DFT results

Mg2Si (P42/mnm)
functional: DFT-r2SCAN
volume: 24.5 Å^3/atom
expt.: Mg2Si (Fm-3m): volume = 21.34 Å³/atom (diffraction)

Au2InSb (Pm, No. 6)
functional: derived from Eliashberg theory (on r2SCAN's linear response, with PBEsol's spin-orbit correction)
pair-breaking current density in the absence of defects: 28 MA/cm²

Li5SrMgBi2Sb (R3m, No. 160)
functional: HSE06+D3
calculated bandgap energy: 0.88 eV

Sn4Te3Se (Pm)
functional: DFT-HSE06
calculated smallest direct band-gap energy E_g,dir: 1.07 eV

Bi2MgTe4 (R-3m, No. 166)
functional: vdW-DF-cx
calculated density: 6.97 g/cm³
ΔE vs. competing phases: 9 meV per atom

MnAl3Sb3Se (R3m, No. 160)
functional: DFT-HSE06
calculated bandgap energy: 0.94 eV

MoPt3Sb12 (R-3, No. 148)
functional: r2SCAN+rVV10
magnetic moment per atom: 0.00 μB/atom

delafossite CuScO2 (R-3m)
functional: DFT-r2SCAN
calculated density: 4.57 g/cm³
ΔE vs. competing phases: 16 meV per atom

Cu2TiO4 (C2/m, No. 12)
functional: DFT-r2SCAN
largest atomic magnetic moment: 0.54 μB
magnetisation μ_0M: 0.00 T
FM stabilisation energy against the most favourable competing order: -39 meV per magnetic atom

Bi2Ti2O7 (Ima2, No. 46)
functional: r2SCAN+rVV10
rigidity modulus: 35 GPa
elastic modulus: 96 GPa

Rb2CdZn2GeTe6 (P2_12_12_1, No. 19)
functional: DFT-r2SCAN
magnetic moment per atom: 0.00 μB/atom

chalcopyrite ZnGeP2 (I-42d, No. 122)
functional: r2SCANh
enthalpy of formation: -0.30 eV per atom
expt.: formation enthalpy = -96.7 kJ/mol

WO2 (P63/mmc)
functional: r2SCAN+rVV10
enthalpy of formation: -2.09 eV per atom
expt.: WO2 (monoclinic, P21/c): formation enthalpy = -589.5 kJ/mol, or -2.037 eV/atom (298 K)

RuN3Cl2 (C2/m), (001) surface
functional: r2SCAN+rVV10
surface energy σ: 0.06 J m⁻²

Fe2CoPt (Fm-3m, No. 225)
functional: DFT-r2SCAN
volume: 13.0 Å^3/atom

Mg3Al13O2 (P4mm, No. 99)
functional: DFT-r2SCAN
magnetic moment per atom: 0.00 μB/atom